First-principles data

DFT-PBEsol run on ordered LiLuPdSn0.5Si0.5 (space group R3m), keeping the Li2Lu2Pd2SiGe lattice finished: elastic constant C33 = 255.0 GPa, elastic constant C44 = 51.26 GPa, νH = 0.296, polycrystalline longitudinal sound velocity = 4.726 km s⁻¹, transverse acoustic velocity vT in polycrystalline form = 2.545 km s⁻¹, θD from the mean sound velocity = 337.2 K
M06-HF run on C27H20OS2 (space group P-1) finished: calculated electronic band gap = 7.11 eV
DFT-PBEsol run on ClH4InNa2O4 (space group P4/nmm) finished: K0 = 31 GPa
DFT-r2SCAN run on MoWO6 (space group P4mm), -3% biaxial strain in the (001) plane, other dimensions held finished: average nearest-neighbour interatomic distance = 1.786 Å, longest center-to-vertex distance in the Mo coordination polyhedron = 1.850 Å
DFT-PBEsol run on CoIn2Pd3 (space group Cm) finished: formation energy from the elements = -0.23 eV atom⁻¹
DFT-PBEsol run on Co3Fe2Pd2 (space group R3m) finished: formation energy from the elements = 0.09 eV atom⁻¹
GFN1-xTB (tight binding) run on hexagonal boron nitride, -3% (0001) biaxial strain finished: calculated electronic band gap = 3.62 eV; vs expt.: unstrained BN (hexagonal, P63/mmc): band gap 6.4 eV (approximate)
MS2 run on CuCN2 (space group P63/mmc) finished: density of states within about 0.2 eV of the Fermi energy = 0.694 states/eV per atom
DFT-r2SCAN run on Ge2NiSi2Zr3 (space group Pmm2), under an applied pressure of 20 GPa finished: mean atomic volume = 15.2 Å³ per atom
DFT-HSE06 run on MnNaO5P (space group P-1), under +3% shear between [001] and [010] finished: calculated electronic band gap = 2.37 eV
DFT-HSE06 run on AgAuCd4Zr2 (space group Amm2) finished: mean atomic volume = 20.5 Å³ per atom
MACE-MPA-0 (machine-learned potential) run on Pt2CuAl (space group P2/m) finished: lowest q = 0 optical phonon frequency ν_opt (minus sign if imaginary) = 51.21 cm-1
r2SCAN+rVV10 run on Zr4NiPd3Sb4 (space group Fmm2) finished: density of states within about 0.4 eV of the Fermi energy = 0.731 states/eV per atom
PET-OMat-S (machine-learned potential) run on Mn6SnZn (space group P-6m2) (remark: not the ground state; without LO-TO splitting) finished: highest Γ-point phonon frequency = 286 cm-1
rVV10 run on C20H8N2S4 (space group P21/c), under an applied pressure of 0.5 GPa finished: calculated electronic band gap = 1.80 eV
DFT-HSE06 run on Mg5Pd4Pt (space group P4/mmm) (remark: doubtful: it includes the strain energy of another functional's geometry) finished: formation energy from the elements = -0.90 eV atom⁻¹
DFT-HSE06 run on Ag2SiTe4Zn (space group I-4), keeping the Na2ZnSiTe4 lattice (remark: doubtful: it relaxed to a cell whose proportions differ from the given one's by over 8%) finished: calculated electronic band gap = 1.10 eV
DFT-HSE06 run on ordered Mg0.4Cd0.2Hg0.4Te (space group C2) finished: calculated electronic band gap = 1.36 eV
MS0 run on Pt2Ni2CuRu3 (space group I4mm) finished: density of states within about 0.2 eV of the Fermi energy = 1.353 states/eV per atom
DFT-r2SCAN run on Ba2HgMoO6 (space group Fm-3m) (remark: doubtful) finished: harmonic average of the effective mass of holes over crystal directions = 0.571 mₑ
PET-OMAD-S (machine-learned potential) run on Bi2O6Sr (space group P-31m) finished: mean atomic volume = 15.9 Å³ per atom; vs expt.: volume 15.77 Å³/atom (diffraction)
rVV10 run on C4H12F4O2Se2Sn2 (space group P-1), uniaxially strained by +2.4% along [100] finished: harmonic average of the effective mass of holes over crystal directions = 2.467 mₑ, elastic strain energy = 0.243 meV atom⁻¹, uniaxial normal stress (compression negative) = 0.268 GPa
LDA+SOC run on tetrataenite (FeNi) (remark: not the ground state) finished: total magnetic moment per atom = 0.00 Bohr magnetons per atom; vs expt.: Fe0.5Ni0.5 (alloy, Fm-3m): saturation moment per atom 1.69 μB (experimental value quoted from Swartzendruber et al.)
GW (G0W0@HSE06) run on CSe (space group Pnma), at 0.5 GPa finished: calculated electronic band gap = 5.45 eV